Calculated properties

PBEsol run on barium strontium zirconium oxide (BaSrZr₂O₆) [Amm2], under biaxial strain of +1% in the (001) plane finished: maximum first-shell Zr–neighbour separation r_max = 2.128 Å, out-of-plane strain ε⊥ for the (001) orientation = -0.757 %
MACE-MPA-0 (machine-learned potential) run on Sn2Zn3O5 [R3m] finished: volume = 14.9 Å3/atom
PBE+U run on sodium silver cobalt oxide (Na₄Ag₂Co₃O₆) [C2/c] finished: largest on-site spin moment = 2.630 μB
PET-OMAD-S (machine-learned potential) run on lanthanum yttrium oxide (LaY₅O₉) [Cm], +1.6% biaxial strain parallel to (001), zero out-of-plane strain finished: strain energy per atom = 7.053 meV atom⁻¹, mean in-plane stress (negative in compression) = 4.798 GPa
LDA run on AsIMg₂ [R3m] finished: min. optical phonon freq. at Γ (imag. as negative) = 38.20 1/cm
rev-vdW-DF2 run on Cd₃Se₃SnTe [P4mm] finished: mean density of states in a window of roughly ±0.2 eV centred on EF = 0.194 states/eV per atom
PBEsol run on SnSe, sheet, +1.2% biaxial strain in its plane finished: E_vac − E_VBM = 4.59 eV
PET-OMat-S (machine-learned potential) run on silver lead oxide (Ag₅Pb₂O₆) [P3̄1m] finished: volume = 15.8 Å3/atom [experimental value: volume = 15.13 Å³/atom (diffraction)]